| crystal | space group | case | functional | remark | result | experiment |
|---|---|---|---|---|---|---|
| Cs2KRbAu4Se4 | Imm2 | -2% uniaxial strain along [100] | r2SCAN | - | min. optical phonon freq. at Γ (imag. as negative) 11.30 1/cm; relative permittivity εr (electronic contribution, averaged over directions) 4.410; orientationally averaged refractive index in the long-wavelength limit 2.100 | - |
| VNi₅ | P4/mmm, #123 | - | PBEsol | - | average volume per atom 11 Å^3/atom | - |
| V₃Al | P4/mmm, #123 | (100) biaxial strain, ε = -1.6% | HSE06 | - | theoretical bandgap 0.0 eV | unstrained V3Al (phase not stated): band gap 0 eV (a metal, no gap) |
| PbTe | P63/mmc | -2.4% biaxial strain in the (11-20) plane | MACE-MPA-0 (machine-learned potential) | - | average volume per atom 35 Å^3/atom | unstrained PbTe (Fm-3m): volume 33.36 Å³/atom (120 K, diffraction) |
| K2NiF4-type Ca₂SiO₄ | I4/mmm, #139 | - | AM05 | - | static relative permittivity 16 | - |
| Mg₃Zn₃S₂Te₃Se | Cm, #8 | - | PBEsol | - | average volume per atom 26 Å^3/atom | - |
| BaTa2O6 | P4/mmm | - | r2SCAN | - | average volume per atom 14 Å^3/atom | - |
| Fr₂Cu₂TiTe₄ | C222, #21 | - | r2SCAN | - | formation energy from the elements -0.8 eV/atom | - |
| WC-type ZrS | P-6m2, #187 | - | PET-MAD-S 1.6 (machine-learned potential) | without LO-TO splitting | highest optical phonon frequency at Γ 323 1/cm | - |
| MnRu₂Bi | Fm-3m, #225 | - | r2SCAN+rVV10 | - | formation energy from the elements 0.1 eV/atom | - |
| CaCuO2 | P4/mmm | -1% uniaxial strain along [100] | PBEsol | - | average volume per atom 11 Å^3/atom | - |
| Ta5V | P-3m1 | - | SevenNet-0 (machine-learned potential) | - | arithmetic mean of the Voigt and Reuss shear moduli 17.19 GPa; modulus of elasticity (Hill average) 50.00 GPa; elastic stiffness coefficient c11 215.4 GPa; elastic stiffness coefficient c12 178.9 GPa; elastic stiffness coefficient c13 168.5 GPa; elastic stiffness coefficient c33 198.8 GPa | - |
| ZrSiC₂ | P3m1, #156 | (0001) in-plane biaxial strain of +2.4%, no out-of-plane cell relaxation | TASK | - | theoretical Eg^dir 1.461 eV | - |
| MgV2Te4 | C2/m | - | LDA | doubtful: it includes the strain energy of another functional's geometry | formation energy from the elements -0.4 eV/atom | - |
| Zr₄Ge₂CN | P-3m1, #164 | - | PBEsol | without LO-TO splitting | highest optical phonon frequency at Γ 580 1/cm | - |
| Mo₂Si₃C₅ | R3m, #160 | -1.5% [0001] uniaxial strain | PBEsol | - | average volume per atom 11 Å^3/atom | - |
| RbNa₂P | Fm-3m, #225 | - | LDA | - | orientationally averaged effective hole mass (harmonic average) 0.229 m_0 | - |
| GaPOS3 | P1 | +2.4% uniaxial strain along [001] | r2SCAN | - | average volume per atom 21 Å^3/atom | - |
| Mg₂Lu₂Zr | I4/mmm, #139 | - | r2SCAN | - | average DOS within approximately ±0.2 eV of the Fermi level 0.663 states/eV per atom | - |
| MgZn2C3N6 | C2/m | - | r2SCAN | - | mass per unit volume 3.565 g/cm³; average nearest-neighbor distance 1.465 Å; length of lattice vector a 5.616 Å; unit-cell edge length b 9.728 Å; c-axis lattice parameter 5.045 Å; angle β between the conventional lattice vectors a and c 111.6 ° | - |
| Ta₂NbW₃ | Cmmm, #65 | - | MACE-MPA-0 (machine-learned potential) | - | formation energy from the elements -0.1 eV/atom | - |
| Y3H3I2ClBr3 | Cm | - | r2SCAN+D3(BJ) | - | mass per unit volume 4.674 g/cm³; average nearest-neighbor distance 2.584 Å; length of lattice vector a 6.674 Å; unit-cell edge length b 11.56 Å; c-axis lattice parameter 7.678 Å; angle β between the conventional lattice vectors a and c 106.6 ° | - |
| Ga₆N₅As | P31m, #157 | - | r2SCAN+D3(BJ) | - | average volume per atom 13 Å^3/atom | - |
| fcc Ir | Fm-3m | +1.6% uniaxial strain along [110] | r2SCAN | - | λep 0.443; electron mean free path at 300 K 8.163 nm | unstrained Ir (Fm-3m): electron–phonon coupling constant 0.33 (by McMillan's formula, from Tc and Debye temperature, assuming mu* = 0.13) |